Simulation summary

compound, space group, system, experiment, theory, remark, result
MgAg3, Pm-3m, cell parameters taken from MgPd3, -, AM05, -, DOS within ~0.2 eV of E_F 0.248 states/eV per atom; avg. Fermi velocity v_F 12.55 10⁵ m/s
Al2NP, P3m1, (11-20) in-plane biaxial strain of +1%, -, PET-OMAD-S (machine-learned potential), -, elastic strain energy 2.118 meV atom⁻¹; average in-plane stress (σ_xx + σ_yy)/2 (tensile > 0) 2.115 GPa
C15 HfV2, -, -, "band gap 0 eV (C15 Laves (MgCu2 type), a metal, no gap)", WC+SOC, -, calculated E_g 0.00 eV
half-Heusler ZrPdSn, -, -, -, DFT-PBE, doubtful: the cell isn't fully relaxed, compression modulus 120 GPa
Zn2PbO4, Fd-3m, -, -, DFT-PBE, -, ρ 7.552 g cm⁻³; average distance from each atom to its closest neighbor 2.116 Å; cell length a 8.909 Å; mean Pb-site bond distance (CN = 4) 2.112 Å
Mg2SnSiN4, I-4, -, -, PBE+D3(BJ), -, m_h* (harmonic average over directions) 1.087 m₀
HfZrO4, P-4m2, +1.2% biaxial strain in the (001) plane, -, DFT-r2SCAN, -, calculated E_g 4.59 eV
HfWSi4, F222, -, -, MACE-MPA-0 (machine-learned potential), -, wavenumber of the lowest-lying optical phonon at the Brillouin zone centre (negative if imaginary) 101.0 cm^-1
MgZnCl4, C2/m, -, -, r2SCAN+D4, doubtful, m_h* (harmonic average over directions) 1.344 m₀
WMoSe3Te, P3m1, -, -, PBE+D3(BJ), -, volume per atom 20.8 Å^3/atom
PbAs2S4, Pnma, -1.5% strain applied along the [001] axis, "PbAs2S4 (Pnma): a = 7.89, b = 4.19, c = 19.62 Å (diffraction, on the paper's own axes); unstrained PbAs2S4 (sartorite, P21/c): density 5.1 g/cm³ (directly measured, natural mineral)", DFT-PBE, -, cell length a 9.554 Å; unit-cell edge length b 3.762 Å; c 18.30 Å; ρ 4.902 g cm⁻³; average distance from each atom to its closest neighbor 2.424 Å; shortest As–X distance (X in the first shell) 2.277 Å
GaAlAs2, Pmn21, -, -, HSE03, -, calculated lowest direct bandgap 1.634 eV
Ge2Sc2S5, -, freestanding sheet, -, DFT-HSE06, -, calculated lowest direct bandgap 1.503 eV
SiGe3O8, C2, -, -, DFT-PBE, -, calculated E_g 3.64 eV
NaBiZr2O6, Pmm2, -, -, HSE06@PBE, -, calculated lowest direct bandgap 4.918 eV
TaAl5, R-3c, +1.5% strain applied along the [0001] axis, -, DFT-PBEsol, -, DOS within ~0.4 eV of E_F 0.292 states/eV per atom; uniaxial normal stress (compression negative) 3.487 GPa
LaSO, Cmce, -2.25% biaxial strain in the (001) plane, unstrained LaSO (Cmce): volume 19.43 Å³/atom (diffraction), DFT-PBEsol, -, volume per atom 18.4 Å^3/atom
CdMgAuSn, F-43m, -, -, DFT-PBEsol, -, volume per atom 20.6 Å^3/atom
SrAgMnF6, C2/c, -, -, PBE+U, -, volume per atom 16.5 Å^3/atom
AlGa3O6, R3, (0001) in-plane biaxial strain of -1%, -, PET-OMAD-S (machine-learned potential), -, elastic strain energy 2.744 meV atom⁻¹; average in-plane stress (σ_xx + σ_yy)/2 (tensile > 0) -4.740 GPa
KAgO, I4/mmm, -, volume 22.40 Å³/atom (diffraction), DFT-r2SCAN, -, volume per atom 22.0 Å^3/atom
VSn2S6, -, "sheet, +2% biaxial strain in its plane", -, DFT-PBEsol, -, spin polarisation near the Fermi level 89.17 %; largest on-site spin moment 0.920 μB; elastic strain energy 6.793 meV atom⁻¹; avg. in-plane σ_2D (tension > 0) 1.583 N/m
HfZr3Ti2N6, Cm, -, -, PET-OMat-S (machine-learned potential), -, wavenumber of the lowest-lying optical phonon at the Brillouin zone centre (negative if imaginary) 112.2 cm^-1
La2ScAl3O9, Cmmm, cell parameters taken from La2YAl3O9, -, DFT-PBE, -, calculated E_g 2.14 eV
Sc2InGaO6, R3, -1.5% strain applied along the [1-100] axis, -, DFT-r2SCAN, -, static dielectric constant κ 16.1
1T'-TaTe2, C2/m, -1% uniaxial strain along [100], -, PBE+D3(BJ), -, maximum first-shell bond length around tantalum 2.891 Å; mean transverse strain ε_trans 0.232 %
InGaSTe2, -, sheet, -, DFT (LDA), -, calculated E_g 0.00 eV
Mo2S3Se, -, "freestanding sheet, strained -1% along both in-plane axes", -, MS2, -, calculated lowest direct bandgap 1.818 eV
β-V2O5, P21/m, -, "highest zone-centre phonon 1017 cm⁻¹ (powder, Raman spectroscopy)", r2SCAN+rVV10, without LO-TO splitting, top zone-centre optical mode 1100 cm^-1
LaBiAl2O6, I-42m, (001) in-plane biaxial strain of -0.75%, -, DFT-PBE, -, cell length a 5.330 Å; c 7.734 Å; ρ 7.524 g cm⁻³; average distance from each atom to its closest neighbor 2.032 Å; shortest Bi–X distance (X in the first shell) 2.474 Å; maximum first-shell bond length around bismuth 2.941 Å
3C-SiC, F-43m, (111) in-plane biaxial strain of +1.5%, "unstrained SiC (zincblende, F-43m): electron mass 0.31 m_e", DFT-PBEsol, -, electron band mass 0.29 m₀
W4Ag3, Fmm2, -3% strain applied along the [001] axis, -, DFT-r2SCAN, -, DOS within ~0.2 eV of E_F 0.555 states/eV per atom; elastic strain energy 10.51 meV atom⁻¹; uniaxial normal stress (compression negative) -6.851 GPa